DFT results

- Ti2CoNiGe2 (Pmn21): PBE mean density of states in a window of roughly ±0.4 eV centred on EF 0.741 states/eV per atom
- 1T-hafnium(IV) selenide: PBEsol0 calculated Eg 1.66 eV [measured: band gap 1.1 eV]